First-principles data

At the HSEsol level, wurtzite-stannite Cu2ZnGeS4 [Pmn21] (+1.6% uniaxial strain along [010], other dimensions held) shows a theoretical bandgap energy of 1.69 eV. As measured, unstrained Cu2ZnGeS4 (wurtz-stannite, Pmn21) has a band gap of 2.25 eV (direct).

At the vdW-DF-cx level, TaIrGe [P-43m] shows a theoretical bandgap energy of 0.00 eV. As measured, TaIrGe (cubic half-Heusler (LiAlSi-type), F-43m) has a band gap of 1.64 eV (ceramic, 300 K, UV-vis diffuse reflectance).

At the HISS level, LiCa₅Hg₅Sn [Imm2, #44] (using the LiCa₅Zn₅Sn cell parameters) shows a theoretical bandgap energy of 0.00 eV.

At the r²SCAN level, ZnPb4S3Se2 [I4/mmm] shows a theoretical bandgap energy of 1.09 eV.

At the TM level, A-type Y2O3 [P-3m1] (-1.2% uniaxial strain along [1-100]) shows a theoretical bandgap energy of 4.14 eV. Measurements on unstrained Y2O3 (Ia-3) find a band gap of 5.6 eV (approximate).

At the HSE06 level, CoPt₂Ni₉ [P3̄m1, #164] (+1% (0001) biaxial strain, out-of-plane dimension fixed) shows a theoretical bandgap energy of 0.00 eV.

At the PBEsol+SOC level, UCoGa₅ [P4/mmm, #123] (+1% [001] uniaxial strain) shows a theoretical bandgap energy of 0.00 eV. When unstrained UCoGa5 (P4/mmm) is measured, the band gap is 0 eV (a metal, no gap).

At the r²SCAN level, LiZn₂GaO₄ [I4̄2m, #121] shows a theoretical bandgap energy of 2.33 eV.

According to HSE06+D3(BJ), NbSn2Te6 [C2/m] has a theoretical bandgap energy of 0.00 eV.

According to r²SCAN, MgLa₂TaO₆ [R3̄, #148] (-3% (112̄0) biaxial strain, out-of-plane dimension fixed) has a theoretical bandgap energy of 0.00 eV.

According to r2SCAN0, YLuAl2O6 [P4/mmm] (on the lattice of LaLuAl2O6) has a theoretical bandgap energy of 5.55 eV.

At the HSE06 level, AuNi2IO6 [R3] (remark: doubtful) shows a theoretical bandgap energy of 1.23 eV.

According to r²SCAN, CrB-type VB [Cmcm, #63] (-2.25% [100] uniaxial strain, lateral dimensions fixed) has a theoretical bandgap energy of 0.00 eV. In the lab, unstrained VB (Cmcm) shows a band gap of 0 eV (metallic, no gap).

According to r²SCAN, Ag₄AlSnSb₂ [P4̄m2, #115] has a theoretical bandgap energy of 0.00 eV.

At the M11 level, LaClAt₂ [R3m, #160] shows a theoretical bandgap energy of 7.49 eV.

At the r2SCAN+SOC level, Ti4W5 [I4/mmm] (+3.6% uniaxial strain along [100]) shows a theoretical bandgap energy of 0.00 eV.

At the r²SCAN level, CoAgAu₅ [R3m, #160] shows a theoretical bandgap energy of 0.00 eV.

According to BEEF-vdW, Hf₃Zr₂Co₂ [C2/m, #12] has a theoretical bandgap energy of 0.00 eV.

According to PBEsol+DMFT, 3R-MoSe2 [R3m] has a theoretical bandgap energy of 0.99 eV. When MoSe2 (R3m) is measured, the optical gap is 1.54 eV (nanostructure, 1 layer, photoluminescence).

According to HSE06, Fe₂Co₅Ni₅ [C2/m, #12] (+1% (010) biaxial strain, out-of-plane dimension fixed) has a theoretical bandgap energy of 0.00 eV.

At the GW (G0W0 from r2SCAN) level, ordered Hg₀.₂Mg₀.₈Se₀.₄Te₀.₆ [R3m, #160] (+1.6% [112̄0] uniaxial strain) shows a theoretical bandgap energy of 1.77 eV.

According to HSE06, Pb4ZnSe5 [R-3m] has a theoretical bandgap energy of 0.55 eV.

According to HSE06, CdSc₂SnO₆ [R3, #146] (-1% [0001] uniaxial strain) has a theoretical bandgap energy of 4.27 eV.

At the HSE12s level, Al₂V₃Mo₂ [R3̄m, #166] shows a theoretical bandgap energy of 0.00 eV.